Simulation summary

cubic HgTe (F-43m)
functional: DFT (PBE)
shear modulus (Hill average): 12.42 GPa
Young's modulus (Hill average): 33.27 GPa
elastic constant C11: 43.65 GPa
elastic constant C12: 29.78 GPa
elastic constant C44: 18.36 GPa
Poisson's ratio (Hill average): 0.339
measured: shear modulus 14.6 GPa (290 K, Hill average from single-crystal stiffnesses), Young's modulus 39.4 GPa (290 K, Hill average from single-crystal stiffnesses), C11 54.8 GPa (zincblende, 290 K), C12 36.6 GPa (zinc blende, 300 K), C44 20.4 GPa (single crystal, 290 K), Poisson's ratio 0.344 (isotropic average of measured elastic constants)

Cu (Fm-3m)
functional: GFN1-xTB (tight binding)
shear modulus (Hill average): 16.70 GPa
Young's modulus (Hill average): 46.51 GPa
elastic constant C11: 85.61 GPa
elastic constant C12: 65.51 GPa
elastic constant C44: 23.47 GPa
Poisson's ratio (Hill average): 0.393
measured: shear modulus 44 GPa (approximate value), Young's modulus 125 GPa (fcc), C11 169 GPa (cubic, 298 K), C12 121 GPa (single crystal, 300 K), C44 75.5 GPa (fcc, single crystal, 298 K), Poisson's ratio 0.35 (298 K)

Ti2N2ClBr (Pmm2)
functional: PET-OMat-S+D3(BJ) (machine-learned potential)
shear modulus (Hill average): 34.57 GPa
Young's modulus (Hill average): 83.43 GPa

Ag2GeO3 (Cmc21)
functional: SevenNet-l3i5 (machine-learned potential)
shear modulus (Hill average): 17.00 GPa
Young's modulus (Hill average): 46.31 GPa